First-principles data

| formula | space group | case | theory | remark | result | experiment |
|---|---|---|---|---|---|---|
| In₂GaAlO₄ | P3̄1m | - | PBE | - | density ρ 6.395 g cm⁻³; mean nearest-neighbour distance 2.046 angstrom; unit cell dimension a 5.171 angstrom; c 13.13 angstrom | - |
| thortveitite-type In2Ge2O7 | C2/m | +1.6% uniaxial strain along [100] | PBE | - | V/N 13.5 A^3/atom | unstrained In2Ge2O7 (C2/m): volume = 12.73 Å³/atom (300 K, diffraction) |
| forsterite (Mg₂SiO₄) | Pnma | pressurized to 6 GPa | PBEsol | - | total (electronic + ionic) dielectric constant 6.6 | Mg2SiO4 (forsterite, Pnma) at ambient pressure: static permittivity = 6.5 (ceramic, at 1 MHz) |
| RbNaH₂O₂ | Pm | - | PBEsol | - | electron band mass 0.49 m0 | - |
| rock-salt CaO | Fm-3m | - | PBE | - | hole eff. mass (directional harmonic avg.) 0.848 m0; isotropic shear modulus μ (Hill approximation) 74.17 GPa; VRH Young's modulus 180.3 GPa; stiffness matrix element C11 202.9 GPa; stiffness matrix element C12 56.94 GPa | shear modulus = 81.12 GPa (rock salt, 298 K, Hill average of single-crystal constants, pulse ultrasonics), Young's modulus = 181 GPa (polycrystal, 273 K), C11 = 224 GPa (lime, single crystal, 298 K), C12 = 62.4 GPa (B1, single crystal, 295 K) |
| Nd₂Ni₂Cd | P4/mbm | - | PBE | - | unit cell dimension a 7.478 angstrom; c 3.869 angstrom | a = 7.509, c = 3.783 Å (single crystal, single-crystal X-ray diffraction) |
| KBe₂BO₃F₂ | R32 | geometry optimized from trigonal R32 | SevenNet-0 (machine-learned potential) | - | E_form -2.87 eV per atom | - |
| W₂MoS₆ | P3m1 | under biaxial strain of -1.5% in the (0001) plane | rVV10 | without LO-TO splitting | highest Γ-point phonon frequency 451 cm⁻¹ | - |
| wurtzite GaSb | P63mc | - | BLYP | doubtful | stiffness matrix element C44 20.93 GPa; Poisson's ratio (Hill) 0.216; Vickers hardness HV from an empirical formula 3.731 GPa; aggregate compressional wave velocity VP 3.713 km s⁻¹; speed of sound (shear waves, polycrystal) 2.235 km s⁻¹; θD from the mean sound velocity 231.4 K | GaSb (F-43m): Knoop hardness = 4.4 GPa, longitudinal speed of sound = 4.3 km/s, transverse speed of sound = 2.52 km/s, Debye temperature = 265 K; GaSb (sphalerite, F-43m): Poisson's ratio = 0.3 |
| InGa2AlTe4 | P3m1 | - | HSEsol | - | calculated minimum direct band gap 1.148 eV | - |
| Ga₂Al₄As₃Sb₃ | Cm | - | PET-OMAD-S (machine-learned potential) | - | E_form -0.23 eV per atom | - |
| LiBiO₃ | R3c | - | MACE-MPA-0 (machine-learned potential) | - | bulk modulus 80 GPa | - |